DFT results

As measured, SiO2 (amorphous, quartz glass) at ambient pressure has a static permittivity of 3.8. According to r2SCAN, pyrite-type SiO2 (Pa-3) (at 6 GPa) has a total (electronic + ionic) dielectric constant of 13.7. According to r2SCAN, Al₃InS₆ (R3) has a total (electronic + ionic) dielectric constant of 15.9. At the r2SCAN level, TlTaF₆ (R3̄) shows a total (electronic + ionic) dielectric constant of 5.7. At the PBEsol level, RbHgInBr₆ (P312) shows a total (electronic + ionic) dielectric constant of 9.1. At the PBEsol level, Ca₄As₂HBr (R3̄m) shows a total (electronic + ionic) dielectric constant of 22.1. In the lab, Ga2O3 (β, monoclinic, C2/m) at ambient pressure shows a static permittivity of 10. At the PBEsol level, gallium(III) oxide (R3̄) (pressure: 3 GPa) shows a total (electronic + ionic) dielectric constant of 14.3. At the r2SCAN level, NaHF (C2/m) shows a total (electronic + ionic) dielectric constant of 3.4. At the r2SCAN level, diindium pentatelluride (I4/m) ((001) biaxial strain, ε = -3%) shows a total (electronic + ionic) dielectric constant of 21.8. According to PBEsol, Al₄NPAs₂ (I4̄) (remark: doubtful) has a total (electronic + ionic) dielectric constant of 12.7. At the r2SCAN level, Na₂ScInBr₆ (R3) shows a total (electronic + ionic) dielectric constant of 10.7. According to PBEsol, ilmenite-type cadmium metastannate ((101̄0) biaxial strain, ε = +2.4%) (remark: doubtful) has a total (electronic + ionic) dielectric constant of 13.9. According to PBEsol, Ba₂CdB₂O₆ (C2/m) has a total (electronic + ionic) dielectric constant of 12.9. According to r2SCAN, copper(I) tetracyanoborate (P4̄3m) ((111) biaxial strain, ε = +2.4%) has a total (electronic + ionic) dielectric constant of 3.3. At the PBEsol level, ZrRhAs (F-43m) shows a total (electronic + ionic) dielectric constant of 22.7. At the r2SCAN level, K2PdTe2 (Immm) (remark: doubtful) shows a total (electronic + ionic) dielectric constant of 10.7. Experiment gives Ca3MgO4 (alloy, Fm-3m) a static permittivity of 10 (film, 15 nm, capacitance-voltage). At the r2SCAN+D3(BJ) level, Ca3MgO4 (Cmmm) shows a total (electronic + ionic) dielectric constant of 16.4. According to r2SCAN, Tl₂ZrF₆ (P3̄m1) has a total (electronic + ionic) dielectric constant of 27.7. In experiments on SrAl0.5Ta0.5O3 (alloy, cubic perovskite, Fm-3m), the static permittivity is 11.8 (90 K, at 10 kHz). At the r2SCAN level, strontium aluminum tantalate (R3̄) shows a total (electronic + ionic) dielectric constant of 23.2. At the r2SCAN+D3(BJ) level, ZnPtO₃ (R3c) (remark: doubtful) shows a total (electronic + ionic) dielectric constant of 13.5. According to r2SCAN+D3(BJ)-ATM, Ba₂GaNbO₆ (Fm3̄m) ((111) biaxial strain, ε = -3%) has a total (electronic + ionic) dielectric constant of 24.2. At the r2SCAN level, Sr2SnO2SeS (Cm) (+1% biaxial strain in the (100) plane) shows a total (electronic + ionic) dielectric constant of 19.5. At the PBEsol level, BaCa₂P₂ (P3̄m1) (uniaxial strain ε = +1.5% along [112̄0]) shows a total (electronic + ionic) dielectric constant of 16.2. When unstrained BeO (P63mc) is measured, the static permittivity is 6.5 (ceramic, at 1 MHz). At the PBEsol level, beryllia (P4₂/mnm) (uniaxial strain ε = +4.5% along [100]) shows a total (electronic + ionic) dielectric constant of 7.2. At the r2SCAN level, Mg2Cd2Zn2SO5 (C2) (remark: doubtful) shows a total (electronic + ionic) dielectric constant of 8.9.